Calculated properties

r2SCAN+D4 run on rhombohedral AuBi4Te2 (R3m, No. 160), (0001) facet finished: surface energy = 0.28 J/m2
optB86b-vdW run on rhombohedral PbSn32S7F48 (R3, No. 146) finished: volume = 19.1 Å³/atom
DFT (r2SCAN) run on Y2Ni2O7 (Fd-3m), (331) surface, no spin (remark: may be polar) finished: surface energy = 1.71 J/m2
r2SCAN+rVV10 run on orthorhombic H2SiCO (Pnma, No. 62) finished: net moment = 0.00 μB/atom
r2SCAN+rVV10 run on tetragonal NaCu3S2 (I-42d, No. 122) finished: net moment = 0.00 μB/atom
DFT (r2SCAN) run on monoclinic ScTi5N4 (C2/m, No. 12), (10-1) facet finished: surface energy = 2.34 J/m2
DFT (r2SCAN) run on orthorhombic LaRuGe (Pnma, No. 62) finished: net moment = 0.00 μB/atom
DFT (r2SCAN) run on Na3Y4AgSe4S4 (Cm) finished: density = 4.24 g/cm³, energy above competing phases = 22 meV/atom, cohesive energy = 4.69 eV/atom
DFT (r2SCAN) run on hexagonal Mn2SbTe (P-6m2, No. 187) (remark: the magnetic order is undecided) finished: largest atomic moment = 4.21 μB, magnetisation = 0.00 T, size of the spin polarisation at Fermi level = 0.00 %, lead of parallel spins over the best other order = -2 meV per magnetic atom
PBE0 run on monoclinic TlNbO4 (P2/c, No. 13) finished: volume = 12.7 Å³/atom
r2SCAN+rVV10 run on rhombohedral GeNb3S6 (R-3c, No. 167) finished: energy of formation = -1.14 eV/atom
DFT (r2SCAN) run on hexagonal Lu3Y3MoSb2 (P-62m, No. 189) finished: energy of formation = -0.66 eV/atom
HSEsol run on Ga2Al7As9 (P63cm) finished: net moment = 0.00 μB/atom
HSE06+D3 run on rhombohedral SiC (R3m, No. 160) finished: computed band gap = 2.88 eV; vs measured: SiC (8-layer polytype, P63mc): band gap = 2.8 eV (optical)
DFT (r2SCAN) run on tetragonal Pb4ZnBeSi4O14 (P-4, No. 81) finished: shear modulus = 43 GPa, Young's modulus = 112 GPa
r2SCAN+rVV10 run on orthorhombic ZnSe (Pnnm, No. 58) finished: energy of formation = -0.81 eV/atom; vs measured: ZnSe (F-43m): formation enthalpy = -163 kJ/mol, or -0.8447 eV/atom (298 K)
DFT (r2SCAN) run on orthorhombic Ag2CrO4, (010) facet, without spin polarization (remark: may be polar) finished: surface energy = 0.56 J/m2
RPA, on RPBE's structures run on Pd2CuAg (P63/mmc), (0001) surface finished: adsorption energy of OH in the RPA = 0.76 eV, adsorption energy of O in the RPA = 1.34 eV, adsorption energy of O less that of OH in the RPA = 0.58 eV
hybrid DFT (HSE06) run on BiZnReO6 (P21212) finished: computed band gap = 2.94 eV
DFT (r2SCAN) run on orthorhombic LaY2S4 (Cmcm, No. 63) finished: volume = 24.1 Å³/atom
DFT (r2SCAN) run on TaIr7 (P4/mmm), (113) surface finished: surface energy = 2.78 J/m2
DFT (r2SCAN) run on orthorhombic ZnTiN2 (Pmc21, No. 26) finished: density = 4.91 g/cm³, cohesive energy = 4.99 eV/atom
r2SCAN+rVV10 run on cubic ordered In0.5Al0.5P (F-43m, No. 216) finished: bulk modulus = 80 GPa
hybrid DFT (HSE06) run on cubic HgIn2O4 (Fd-3m, No. 227) finished: computed band gap = 1.67 eV
r2SCAN+U run on AlMoO3 (R-3) finished: magnetisation = 0.00 T, lead of parallel spins over the best other order = -463 meV per magnetic atom
the study of a defect (r2SCAN, along one configuration coordinate) run on GaAl2As2P (Cmc21), Ge on As's site finished: room-temperature width of the acceptor's emission band = 0.28 eV, defect's Huang-Rhys factor = 6.4
r2SCAN+rVV10 run on MoZn3In8Sn4Sb15Se (Cm) finished: bulk modulus = 45 GPa
r2SCAN+rVV10 run on rhombohedral Ba5Bi2Te2 (R3, No. 146) finished: shear modulus = 16 GPa, Young's modulus = 41 GPa
DD-r2SCANH run on hexagonal CaO (P63/mmc, No. 194) finished: computed band gap = 6.40 eV; vs measured: CaO (Fm-3m): band gap = 7.0 eV
r2SCANh run on monoclinic PbMg8Cd15Zn8O32 (C2/m, No. 12) finished: computed band gap with spin-orbit coupling = 1.52 eV, density = 7.17 g/cm³, energy above competing phases = 101 meV/atom
DFT (r2SCAN) run on La2Ag2Sn3 (Cmcm) finished: shear modulus = 39 GPa, Young's modulus = 98 GPa
DFT (r2SCAN) run on tetragonal Ca2Zr4Ru3O2 (I4/mmm, No. 139) finished: energy of formation = -1.42 eV/atom